{"compound": "Bi2Te2Se", "system": "2D form, -0.8% biaxial strain in its plane", "method": "GGA-PBEsol", "conduction-band effective mass [mₑ]": 0.09}
{"compound": "ordered W0.5Mo0.5S2", "system": "2D form", "method": "GLLB-SC", "conduction-band effective mass [mₑ]": 0.41}
{"compound": "ScInN2", "space_group": "Cm", "system": "-1.2% uniaxial strain along [100]", "method": "GGA-PBE", "remark": "doubtful", "conduction-band effective mass [mₑ]": 0.36}
{"compound": "HfZrSiGeTe8", "system": "sheet, +1% uniaxial strain along a shortest lattice vector", "method": "GGA-PBE", "conduction-band effective mass [mₑ]": 0.43}
{"compound": "Ba2TiPbO6", "space_group": "P4/mmm", "method": "r²SCAN", "conduction-band effective mass [mₑ]": 0.29}
{"compound": "Te2V2O9", "space_group": "Fdd2", "method": "GGA-PBEsol", "conduction-band effective mass [mₑ]": 8.62}
{"compound": "In2GaP3", "space_group": "Imm2", "method": "PBE+D3", "conduction-band effective mass [mₑ]": 0.06}
{"compound": "SnPbO2", "space_group": "Cmc2_1", "system": "+4.5% biaxial strain in the (001) plane", "method": "r²SCAN", "conduction-band effective mass [mₑ]": 0.29}
{"compound": "WO3 (tungsten trioxide)", "space_group": "Pm-3m", "method": "GGA-PBE", "remark": "doubtful", "conduction-band effective mass [mₑ]": 0.24, "measured": "WO3 (P21/c): electron mass = 0.9 m_e (298 K, approximate value)"}
{"compound": "AlSb (aluminum antimonide)", "method": "GGA-PBE", "remark": "doubtful", "conduction-band effective mass [mₑ]": 0.17, "measured": "electron mass = 0.39 m_e (300 K)"}
{"compound": "Cd2PbSSe2", "space_group": "I-4m2", "method": "r²SCAN", "conduction-band effective mass [mₑ]": 0.28}
{"compound": "AgAu3S2", "space_group": "C2/m", "method": "GGA-PBE", "remark": "doubtful: the gap is so narrow that the bands may be inverted", "conduction-band effective mass [mₑ]": 0.30}
{"compound": "YGaAl2N4", "space_group": "P-42m", "method": "LDA", "conduction-band effective mass [mₑ]": 0.24}
{"compound": "wurtzite boron phosphide", "system": "+1% biaxial strain in the (0001) plane", "method": "r²SCAN", "remark": "doubtful", "conduction-band effective mass [mₑ]": 0.34, "measured": "unstrained BP (zincblende, F-43m): electron mass = 0.67 m_e (300 K)"}
{"compound": "Zn5S3Te2", "space_group": "C2", "system": "+3% uniaxial strain along [010]", "method": "GGA-PBEsol", "conduction-band effective mass [mₑ]": 0.12}
{"compound": "AlIn3PAs3", "space_group": "Pm", "system": "at 3 GPa", "method": "GGA-PBE", "conduction-band effective mass [mₑ]": 0.04}
{"compound": "HfSiO4 (hafnium silicate)", "space_group": "Ima2", "system": "at 3 GPa", "method": "revTPSS", "conduction-band effective mass [mₑ]": 0.65}
{"compound": "ordered Ge0.25Si0.75C", "space_group": "P3m1", "system": "-0.75% uniaxial strain along [0001]", "method": "GGA-PBEsol", "conduction-band effective mass [mₑ]": 0.35}
{"compound": "Pb2HfSnO6", "space_group": "P4/mmm", "method": "GGA-PBE", "conduction-band effective mass [mₑ]": 0.30}
{"compound": "ordered InSe0.5S0.5", "space_group": "P-6m2", "method": "PBE+D3(BJ)", "conduction-band effective mass [mₑ]": 0.10}
{"compound": "InGa2AlAs4", "space_group": "Cm", "system": "-0.75% uniaxial strain along [001]", "method": "GGA-PBE", "conduction-band effective mass [mₑ]": 0.05}
{"compound": "AlB3N4", "space_group": "Amm2", "system": "at 0.5 GPa", "method": "LDA", "conduction-band effective mass [mₑ]": 0.82}
{"compound": "BaSb2O6 (barium antimonate)", "space_group": "P-31m", "method": "GGA-PBE", "conduction-band effective mass [mₑ]": 0.43}
{"compound": "Mg2SnSe3", "space_group": "Immm", "system": "on the lattice of Mg2SnS3", "method": "GGA-PBE", "conduction-band effective mass [mₑ]": 0.32}
{"compound": "SrTiO3 (strontium titanate)", "space_group": "P4mm", "method": "r2SCAN+SOC", "remark": "doubtful", "conduction-band effective mass [mₑ]": 0.60, "measured": "SrTiO3 (Pm-3m): electron mass = 1.8 mₑ (roughly, a density-of-states mass, at light doping, below 9 K, from the electronic specific heat, on Nb-doped single crystals)"}
{"compound": "WMoS3Se", "space_group": "P3m1", "system": "+2% biaxial strain in the (0001) plane, other dimensions held", "method": "GFN1-xTB (tight binding)", "conduction-band effective mass [mₑ]": 0.89}
{"compound": "γ-gallium selenide", "system": "+2% biaxial strain in the (0001) plane, other dimensions held", "method": "r2SCAN+D3(BJ)", "conduction-band effective mass [mₑ]": 0.13, "measured": "unstrained GaSe (hexagonal, P63/mmc): electron mass = 1.6 m_e (along c)"}
{"compound": "Rb2MnTe2", "space_group": "Ibam", "method": "GGA-PBEsol", "conduction-band effective mass [mₑ]": 4.99}
{"compound": "Cd2Sc2InGaO8", "space_group": "C2/m", "system": "-1% biaxial strain in the (010) plane", "method": "rev-vdW-DF2", "conduction-band effective mass [mₑ]": 0.25}
{"compound": "titanium dioxide-B", "method": "GGA-PBE", "conduction-band effective mass [mₑ]": 2.03, "measured": "TiO2 (anatase, I41/amd): electron mass = 1 m_e (approximate)"}
{"compound": "NaSbOSe", "space_group": "R3m", "method": "PBE+U", "conduction-band effective mass [mₑ]": 0.31}
{"compound": "ordered ZnTe0.25Se0.75", "space_group": "P-43m", "method": "GGA-PBEsol", "conduction-band effective mass [mₑ]": 0.09}